DFT results

crystal & space group & system & functional & result & experiment \\
\hline
B7 Er1 Fe1 Ho2 & Cmcm & - & DFT-PBE & cell length a 3.396 angstrom; b lattice parameter 15.62 angstrom; lattice parameter c 9.241 angstrom & - \\
In1 O3 Sc1 & R32 & uniaxial strain ∥ [1-100]: +0.5% & DFT-PBEsol & cell length a 5.417 angstrom; lattice parameter c 14.43 angstrom; ρ 5.665 g/cm^3; mean nearest-neighbor separation 2.092 angstrom; shortest Sc nearest-neighbour distance 2.065 angstrom; longest Sc bond length in the first coordination shell 2.188 angstrom & - \\
Ge3 Si5 Sn4 & Cm & - & DFT (LDA) & cell length a 11.37 angstrom; b lattice parameter 4.104 angstrom; lattice parameter c 13.70 angstrom; ρ 4.331 g/cm^3; mean nearest-neighbor separation 2.429 angstrom; β (conventional cell) 90.51 ° & - \\
SiO2 & C2221 & +2% biaxial strain in the (001) plane & DFT-r2SCAN & cell length a 5.042 angstrom; b lattice parameter 9.022 angstrom; ρ 2.134 g/cm^3; mean nearest-neighbor separation 1.608 angstrom; shortest O nearest-neighbour distance 1.603 angstrom; longest O bond length in the first coordination shell 1.614 angstrom & SiO2 (C2221): a = 5.034, b = 8.755, c = 8.212 Å (diffraction, on the paper's own axes); unstrained SiO2 (α-tridymite, C2221): density = 2.26 g/cm³ (natural mineral) \\
Cl2 Cu4 O1 & I4/mmm & P = 3 GPa & DFT-PBEsol & cell length a 3.743 angstrom; lattice parameter c 13.76 angstrom; ρ 5.877 g/cm^3; mean nearest-neighbor separation 2.087 angstrom; shortest O nearest-neighbour distance 1.871 angstrom; longest O bond length in the first coordination shell 1.871 angstrom & - \\
Hf5 N7 Zr2 & C2/m & P = 6 GPa & DFT-PBE & cell length a 13.94 angstrom; b lattice parameter 3.189 angstrom; lattice parameter c 7.845 angstrom; ρ 12.05 g/cm^3; mean nearest-neighbor separation 2.241 angstrom; shortest Hf nearest-neighbour distance 2.219 angstrom & - \\
S4 W1 Zr1 & - & two-dimensional crystal, +1% in-plane uniaxial strain perpendicular to the shortest lattice vector & DFT-PBE & cell length a 3.328 angstrom; b lattice parameter 5.983 angstrom; mean nearest-neighbor separation 2.461 angstrom; thickness excluding van der Waals radii 3.194 angstrom; shortest S nearest-neighbour distance 2.441 angstrom; longest S bond length in the first coordination shell 2.637 angstrom & - \\
Ba1 Br1 Cl1 O6 & Cc & +2.4% (010) biaxial strain & DFT-PBEsol & cell length a 12.39 angstrom; b lattice parameter 7.802 angstrom; lattice parameter c 8.609 angstrom; ρ 3.595 g/cm^3; mean nearest-neighbor separation 1.719 angstrom; shortest Ba nearest-neighbour distance 2.755 angstrom & - \\
aluminum tantalate & Cmc2_1 & uniaxial strain ∥ [001]: +1.5% & DFT-PBE & cell length a 3.612 angstrom; b lattice parameter 16.09 angstrom; lattice parameter c 5.101 angstrom; ρ 6.094 g/cm^3; mean nearest-neighbor separation 1.850 angstrom; shortest O nearest-neighbour distance 1.797 angstrom & unstrained AlTaO4 (alumotantite, Pbcn): density = 7.47 g/cm³ \\
Fe1 Mn1 Pt2 & Pmmm & uniaxial strain ∥ [010]: -0.8% & DFT-PBE & cell length a 2.787 angstrom; b lattice parameter 3.665 angstrom; lattice parameter c 5.563 angstrom; ρ 14.64 g/cm^3; mean nearest-neighbor separation 2.686 angstrom; shortest Fe nearest-neighbour distance 2.682 angstrom & - \\
demicheleite-(Br) (bismuth sulfobromide) & - & uniaxial strain ∥ [001]: +2.4% & PBE+D3(BJ) & cell length a 8.092 angstrom; b lattice parameter 4.031 angstrom; lattice parameter c 9.951 angstrom; ρ 6.568 g/cm^3; mean nearest-neighbor separation 2.772 angstrom; shortest Br nearest-neighbour distance 3.052 angstrom & BiSBr (Pnma): a = 8.02, b = 4.01, c = 9.7 Å (diffraction, on the paper's own axes); unstrained BiSBr (Pnma): density = 6.83 g/cm³ (298 K, X-ray) \\
alpha-molybdenum diboride & P6/mmm & - & DFT-r2SCAN & cell length a 3.020 angstrom; lattice parameter c 3.327 angstrom; ρ 7.431 g/cm^3; mean nearest-neighbor separation 1.966 angstrom; shortest B nearest-neighbour distance 1.744 angstrom; longest B bond length in the first coordination shell 1.744 angstrom & a = 3.05, c = 3.113 Å (AlB2 type, high-temperature form), density = 7.8 g/cm³ (hexagonal) \\